* Na2Li2OTe [R-3m, #166]: GGA-PBE (remark: doubtful; without LO-TO splitting) ω_max(Γ) 444 1/cm
* In2GaP3 [I-4m2, #119], (001) plane strained biaxially by -1%: r²SCAN (remark: without LO-TO splitting) ω_max(Γ) 355 1/cm
* 3C-carborundum [F-43m, #216], +4.5% shear deformation between [001] and [110]: GGA-PBE (remark: without LO-TO splitting) ω_max(Γ) 801 1/cm [lab value: unstrained SiC (3C (zinc blende), F-43m): highest zone-centre phonon = 797.5 cm⁻¹ (292 K, FTIR reflectance)]
* Na2InGa [F-43m]: SevenNet-l3i5 (machine-learned potential) (remark: without LO-TO splitting) ω_max(Γ) 163 1/cm
* SiWO5 [Pmma, #51]: PET-OMat-S (machine-learned potential) (remark: without LO-TO splitting) ω_max(Γ) 813 1/cm
* NbOI2 [C2], -3% uniaxial strain along [001], other dimensions held: PBE+D3(BJ) (remark: without LO-TO splitting) ω_max(Γ) 430 1/cm [lab value: unstrained NbOI2 (C2): highest zone-centre phonon = 612 cm⁻¹ (Raman)]
* PtRuNi2Si4 [Pm, #6]: SevenNet-l3i5 (machine-learned potential) (remark: without LO-TO splitting) ω_max(Γ) 392 1/cm
* GaAlN2 [P3m1, #156], +2.4% (0001) biaxial strain, out-of-plane dimension fixed: GGA-PBEsol (remark: without LO-TO splitting) ω_max(Γ) 733 1/cm